Simulation summary

Compound, Space group, Theory, Result, observed
Zr4C2SSe, P-6m2, r2SCAN, D_calc 6.486 g/cm3; average nearest-neighbour interatomic distance 2.436 Å; unit-cell edge length a 3.453 Å; unit-cell edge length c 12.39 Å; average Zr-site bond length (3 nearest neighbors) 2.334 Å, -
strontium oxide, P6_3/mmc, r2SCAN, D_calc 5.056 g/cm3; average nearest-neighbour interatomic distance 2.575 Å; unit-cell edge length a 3.555 Å; unit-cell edge length c 6.219 Å; average Sr-site bond length (6 nearest neighbors) 2.575 Å, "SrO (rock salt, Fm-3m): density = 5.009 g/cm³ (298 K, X-ray density)"
NdCuP2, I-4m2, PBEsol, D_calc 6.314 g/cm3; average nearest-neighbour interatomic distance 2.431 Å; unit-cell edge length a 3.926 Å; unit-cell edge length c 9.204 Å; average Nd-site bond length (12 nearest neighbors) 3.001 Å, -
Ta2NbIn, P4/mmm, PBEsol, D_calc 12.86 g/cm3; average nearest-neighbour interatomic distance 2.848 Å; unit-cell edge length a 3.412 Å; unit-cell edge length c 6.317 Å; average Ta-site bond length (14 nearest neighbors) 3.075 Å, -
Mg3Cd3HfO8, C2/m, r2SCAN, D_calc 6.438 g/cm3; average nearest-neighbour interatomic distance 2.163 Å; unit-cell edge length a 9.024 Å; b lattice parameter 9.038 Å; unit-cell edge length c 6.328 Å; interaxial angle β in the conventional cell 134.2 deg, -
Y3O, P6_322, r2SCAN, D_calc 5.018 g/cm3; average nearest-neighbour interatomic distance 2.452 Å; unit-cell edge length a 6.194 Å; unit-cell edge length c 5.631 Å; average Y-site bond length (2 nearest neighbors) 2.452 Å, -
CsAgZnTe2, I-4m2, r2SCAN, D_calc 5.765 g/cm3; average nearest-neighbour interatomic distance 3.032 Å; unit-cell edge length a 4.514 Å; unit-cell edge length c 15.87 Å; average Zn-site bond length (8 nearest neighbors) 2.999 Å, -
NbAl4, R-3m, r2SCAN, D_calc 3.992 g/cm3; average nearest-neighbour interatomic distance 2.781 Å; unit-cell edge length a 2.947 Å; unit-cell edge length c 33.33 Å; average Nb-site bond length (12 nearest neighbors) 2.888 Å, -
KrH2, P4_2/mnm, r2SCAN+rVV10, D_calc 1.723 g/cm3; avg. 1NN shell distance (H site) 0.742 Å, -
delta-gallium(III) oxide, -, r2SCAN, D_calc 6.264 g/cm3; average nearest-neighbour interatomic distance 1.938 Å; unit-cell edge length a 9.264 Å; average Ga-site bond length (6 nearest neighbors) 1.997 Å, "Ga2O3 (Ia-3): a = 9.255 Å (film, X-ray diffraction); Ga2O3 (alpha, R-3c): density = 6.44 g/cm³"
GePbCSn, P-4m2, r2SCAN, D_calc 7.335 g/cm3; average nearest-neighbour interatomic distance 2.420 Å; unit-cell edge length a 4.018 Å; unit-cell edge length c 11.51 Å; average Pb-site bond length (2 nearest neighbors) 2.384 Å, -
lanthanum disulfide, C2/m, r2SCAN, D_calc 4.306 g/cm3; average nearest-neighbour interatomic distance 2.621 Å; unit-cell edge length a 8.139 Å; b lattice parameter 5.084 Å; unit-cell edge length c 7.653 Å; interaxial angle β in the conventional cell 98.51 deg, LaS2 (tetragonal): density = 4.9 g/cm³